Simulation summary

calcium metaborate dihydrate (CaB<sub>2</sub>O<sub>2</sub>(OH)<sub>4</sub>) in C2/c by HSE => ion-clamped dielectric constant 2.55, index of refraction (n) 1.60, birefringence δ 0.026, reflectivity below the band gap 0.053, high-frequency polarizability α<sub>∞</sub> 8.59 Å³ per formula unit [measured: refractive index 1.614 (vimsite, at 589 nm, greatest principal value)]
EuGe2-type barium silicide, conduction electrons by r2SCAN+SOC (remark: The undoped crystal's own electrons and holes change the coefficient by 10 μV/K or more up to 10²¹ per cm³ at 300 K, up to 10²¹ at 600 K and up to 10²¹ at 900 K, and the second set's often at heavier doping and lower temperature too. Those values hang on the overlap, and on giving electrons and holes the same relaxation time. r2SCAN can close a real gap. HSE06 gives these bands no gap) => Seebeck coefficient α for a doping density of 1e+18/cm³ at room temperature -1 μV/K, Seebeck coefficient α for a doping density of 1e+19/cm³ at room temperature -1 μV/K, Seebeck coefficient α for a doping density of 1e+20/cm³ at room temperature -1 μV/K, Seebeck coefficient α for a doping density of 1e+21/cm³ at room temperature -3 μV/K
gahnite (zinc aluminate) by r²SCAN => slope of ω(P) for the highest-energy phonon 4.5 cm-1/GPa, −d ln ω<sub>max</sub>/d ln V 1.23, minimum mode Grüneisen parameter for frequencies at or above 50 cm-1 0.22, modulus of volume elasticity 213 GPa [measured: bulk modulus 201.7 GPa (normal spinel, high-pressure powder X-ray diffraction)]
defect chalcopyrite zinc indium selenide, p-type transport by r2SCAN+SOC => peak τ-scaled power factor σS²/τ at room temperature under the constraint abs(S) ≥ 100 μV K⁻¹ 8.3 ×10¹⁰ W/(m K² s)